Compound	Symmetry	System	Theory	Remark	Result	lab value
trigonal ordered Mg0.75Zn0.25O	P3m1, no. 156	-	PBEsol	doubtful: it includes the strain energy of another functional's geometry	formation energy from the elements -2.35 eV per atom	-
tetragonal Au4HfS4	I-42m, no. 121	-	PBEsol	-	formation energy from the elements -0.26 eV per atom	-
rhombohedral ordered In0.75Ga0.25AlO3	R3, no. 146	under 10 GPa	HSE06	-	calculated direct gap Eg,dir 4.734 eV	-
trigonal ordered GaTe0.5Se0.5	P3m1, no. 156	(0001) biaxial strain, ε = -0.8%	r2SCAN+D3(BJ)	-	calculated direct gap Eg,dir 0.881 eV	GaTe0.5Se0.5 (alloy, monoclinic, C2/m): band gap = 1.8 eV (nanostructure, photoluminescence)
tetragonal HgZn2PAs	P4mm, no. 99	-	PBE	-	calculated E_gap 0.00 eV	-
Cu4InAu3Sn4	P4mm	+1.6% biaxial strain in the (001) plane	PBEsol	-	density of electronic states g(E) within roughly 0.4 eV on either side of the Fermi level 0.338 states/eV per atom	-
fluorite-type PtAl2	Fm-3m	-	TPSS	without LO-TO splitting	maximum zone-center phonon frequency (no LO-TO splitting) 292 1/cm	-
tetragonal InPbTe2	P4/mmm, no. 123	-	MACE-MPA-0 (machine-learned potential)	-	lowest q = 0 optical phonon frequency ν_opt (minus sign if imaginary) 23.39 1/cm	-
rhombohedral Si2CGe	R3m, no. 160	(0001) biaxial strain, ε = -1.6%	PBE	-	relative change in the (0001) interplanar spacing 1.345 %	-
rhombohedral Cr2VWMn4	R-3m, no. 166	(0001) biaxial strain, ε = +2.25%	LDA+SOC	-	density of electronic states g(E) within roughly 0.2 eV on either side of the Fermi level 1.442 states/eV per atom	-
tetragonal Ba2SnTiO6	P4mm, no. 99	-	SevenNet-0 (machine-learned potential)	-	formation energy from the elements -2.69 eV per atom	-
rhombohedral ordered Hf0.2Ti0.8N	R-3m, no. 166	-	PBEsol	-	unit cell dimension a 3.025 Å; cell parameter along the c axis 36.85 Å; D_calc 7.505 g/cc; ⟨dNN⟩ 2.127 Å; shortest bond length from Ti to its first coordination sphere 2.113 Å; largest Ti–ligand distance in the first coordination shell 2.134 Å	-
trigonal ordered Ge0.625Si0.375	P3m1, no. 156	(0001) biaxial strain, ε = +1%	LDA	-	calculated direct gap Eg,dir 0.244 eV	-
tetragonal ordered In0.5Ga0.5S	P4/mmm, no. 123	-	r2SCAN	-	bulk modulus B 69 GPa	-
γ-titanium aluminide	P4/mmm, no. 123	-	r2SCAN+rVV10	-	density of electronic states g(E) within roughly 0.2 eV on either side of the Fermi level 0.795 states/eV per atom; mean Fermi velocity ⟨vF⟩ 4.132 10⁵ m/s; Voigt–Reuss–Hill shear modulus 79.80 GPa; polycrystalline Young's modulus (Hill) 196.8 GPa; C11 217.3 GPa; C12 63.71 GPa	TiAl (L1_0 (gamma), P4/mmm): Young's modulus = 176.9 GPa (polycrystal, 298 K, single-phase, composition off-stoichiometric, as extruded, tensile test); TiAl (γ, P4/mmm): shear modulus = 75.7 GPa (298 K)
orthorhombic tin	Imma, no. 74	-	PBE	-	density of electronic states g(E) within roughly 0.4 eV on either side of the Fermi level 0.504 states/eV per atom	-